Computed values

PBEsol gives CSi11 [Pmm2, orthorhombic] a volume of 18.1 Å³ per atom. Experiment gives AlTaO4 (C2/m) a volume of 11.73 Å³/atom (diffraction). PBEsol gives AlTaO4 [C2/c, monoclinic] a volume of 9.4 Å³ per atom. Stillinger-Weber (force field) gives Zn3S2Se [Cm, monoclinic] a volume of 20.9 Å³ per atom. WC predicts that ScPb2TaO6 [Amm2] (+1% uniaxial strain along [001]) has a volume of 13.6 Å³ per atom. PBEsol gives CuAu-ordered In0.5Ga0.5P [P-4m2, tetragonal] a volume of 22.6 Å³ per atom. r²SCAN predicts that Ga3AlAs4 [Amm2] (at 8 GPa) has a volume of 21.0 Å³ per atom. PBEsol gives Hf2Ag [I4/mmm, tetragonal] (-1.5% biaxial strain in the (001) plane) a volume of 19.7 Å³ per atom. MEAM (force field) gives L1₁-ordered PtCu a volume of 13.8 Å³ per atom. PET-MAD-S 1.6 (machine-learned potential) predicts that CoRuSi2 [P4mm, tetragonal] (at 12 GPa) has a volume of 11.4 Å³ per atom. GFN1-xTB (tight binding) gives Ga6AlN2As5 [Cm, monoclinic] a volume of 20.0 Å³ per atom. PBE gives chalcostibite-type CuSbSe2 a volume of 24.6 Å³ per atom. SevenNet-l3i5 (machine-learned potential) gives ordered AgBr0.5I0.5 [C2/m, monoclinic] a volume of 27.4 Å³ per atom. RPBE+D3 gives ordered Mg0.75Zn0.25O [Cmmm, orthorhombic] a volume of 9.7 Å³ per atom. In the lab, Pt3Pb (Pm-3m) shows a volume of 16.71 Å³/atom (diffraction). CHGNet 0.3.0 (machine-learned potential) gives L12 Pt3Pb [Pm-3m, cubic] a volume of 17.6 Å³ per atom. In experiments on unstrained La2O3 (Ia-3), the volume is 18.62 Å³/atom (diffraction). PET-MAD-S 1.6 (machine-learned potential) gives C-type La2O3 (+2.4% biaxial strain in the (111) plane) a volume of 18.6 Å³ per atom. PET-OMat-S (machine-learned potential) predicts that Mn4FeNi5 [P4/mmm] has a volume of 12.1 Å³ per atom. PET-MAD-S 1.6 (machine-learned potential) predicts that ordered In0.5Ga0.5AlSe3 [R3, rhombohedral] has a volume of 22.0 Å³ per atom. MACE-MPA-0 (machine-learned potential) predicts that LaBiSc2O6 [R32] has a volume of 13.6 Å³ per atom. PBE gives ordered Ga0.5In0.5CuO2 [P2/m, monoclinic] a volume of 12.8 Å³ per atom. Experimentally, HgIn2S4 (Fd-3m) has a volume of 22.57 Å³/atom (diffraction). PBEsol gives HgIn2S4 [I-4] a volume of 25.2 Å³ per atom. PBE gives Y3Fe13Si2 [P6/mmm, hexagonal] a volume of 14.3 Å³ per atom. PBE+D3(BJ) gives HfPtSe4 [P2/m, monoclinic] a volume of 22.4 Å³ per atom. LDA+U predicts that ordered Mg0.5Zn0.5O [P4/mmm, tetragonal] has a volume of 9.2 Å³ per atom. In the lab, Ga2O3 (C2/m) at ambient pressure shows a volume of 10.44 Å³/atom (273 K, diffraction). SevenNet-l3i5+D3(BJ) (machine-learned potential) gives alpha-Ga2O3 [R-3c] (at 6 GPa) a volume of 9.6 Å³ per atom. PET-OMAD-S (machine-learned potential) predicts that HfPtSi2 [Pmn2_1, orthorhombic] has a volume of 15.2 Å³ per atom. GFN1-xTB (tight binding) predicts that Ga2AlBAs4 [Pm, monoclinic] (-0.75% uniaxial strain along [100]) has a volume of 20.3 Å³ per atom. PET-OMAD-S (machine-learned potential) gives ordered InP0.25As0.5Sb0.25 [I-42m, tetragonal] a volume of 28.9 Å³ per atom. MACE-MPA-0 (machine-learned potential) predicts that TaAl [C2/m] has a volume of 16.8 Å³ per atom. PET-MAD-S 1.6 (machine-learned potential) gives CaZnPI [R3m] a volume of 26.6 Å³ per atom. PBEsol gives ordered Sn0.1Si0.4Ge0.5 [Cm, monoclinic] a volume of 22.5 Å³ per atom. r²SCAN gives Hf3TiN4 [Pmm2] (-1.5% uniaxial strain along [001]) a volume of 11.0 Å³ per atom. As measured, CoSe2 (Pa-3) has a volume of 16.76 Å³/atom (diffraction). PBEsol predicts that cubic CoSe2 [Pa-3, cubic] has a volume of 15.7 Å³ per atom.